AgGaSe₂ (P4̄m2, No. 115) by SevenNet-0+D3(BJ) (machine-learned potential) -> incompressibility 53 GPa [experimental value: AgGaSe2 (chalcopyrite, I-42d): bulk modulus = 65 GPa]
AgCuSSeSr₂Te₄Y₂ (Amm2, No. 38), (1,1) superlattice by MACE-MPA-0 (machine-learned potential) -> incompressibility 39 GPa
ordered Hf₀.₅Zr₀.₅Nb₂N (P4mm, No. 99), (1,1) superlattice by PET-OMAD-S (machine-learned potential) -> incompressibility 177 GPa
GeLaRu (P4/nmm, No. 129) by HSE06 -> incompressibility 72 GPa
MnNi₃Pd₂Pt₂ (I4mm, No. 107), (1,1) superlattice by PET-OMat-S (machine-learned potential) -> incompressibility 156 GPa
Ag₄Au₂NiPt (Pc, No. 7), (2,2) superlattice by MACE-MPA-0 (machine-learned potential) -> incompressibility 113 GPa
ordered Hf₀.₅Zr₀.₅TiIr (Pmma, No. 51), (2,2) superlattice by PET-OMat-S (machine-learned potential) -> incompressibility 172 GPa
Zn2Cd2S2SeTe (P-4), 2 + 2 superlattice by Stillinger-Weber (force field) -> incompressibility 66 GPa
Ga4Se4TeS (Pmm2), 2 + 2 superlattice by SevenNet-0 (machine-learned potential) -> incompressibility 20 GPa
Ir₆MnMo (P3̄m1, No. 164), (2,2) superlattice by PET-OMat-S (machine-learned potential) -> incompressibility 261 GPa
AlB2-type B₂Ta by HSE06 -> incompressibility 324 GPa [experimental value: bulk modulus = 336.3 GPa (AlB2-type hexagonal, powder, equation of state from high-pressure X-ray diffraction)]
CeN₄Sr₂Zr (P2/m, No. 10), (1,1) superlattice by PET-OMat-S+D3(BJ) (machine-learned potential) -> incompressibility 138 GPa
CoGa₂MgSr (P4/mmm, No. 123) by r2SCAN (remark: doubtful) -> incompressibility 63 GPa
Al₂PtRh₂Ti₂ (R3m, No. 160), (1,1) superlattice by PBEsol -> incompressibility 181 GPa
S₂Se₂VZn₂ (P4̄, No. 81), (2,2) superlattice by SevenNet-l3i5 (machine-learned potential) -> incompressibility 36 GPa
HfZrB4 (P6/mmm), 2 + 2 superlattice by PET-OMat-S (machine-learned potential) -> incompressibility 233 GPa
Co₂HfMn₂Zn (P4̄m2, No. 115), (2,2) superlattice by PBEsol -> incompressibility 190 GPa
rutile O₂Ru by r2SCAN -> incompressibility 284 GPa [experimental value: bulk modulus = 270 GPa (single crystal, high-pressure single-crystal X-ray diffraction)]
hcp Au by EAM (force field) -> incompressibility 166 GPa [experimental value: Au (Fm-3m): bulk modulus = 171.7 GPa (298 K, adiabatic, from single-crystal constants)]
Ag₂BrCsI₂ (Cmcm, No. 63) by SevenNet-l3i5 (machine-learned potential) -> incompressibility 6 GPa
ordered FrZn₀.₅Cd₀.₅As (P6̄m2, No. 187), (1,1) superlattice by PBEsol -> incompressibility 30 GPa
Pd4TeS (P-6m2), 1 + 1 superlattice by PBEsol -> incompressibility 140 GPa
FePt₂W (P4/mmm, No. 123) by PBEsol -> incompressibility 267 GPa
CdMnSe₂ (P3̄m1, No. 164), (1,1) superlattice by MACE-MPA-0 (machine-learned potential) -> incompressibility 64 GPa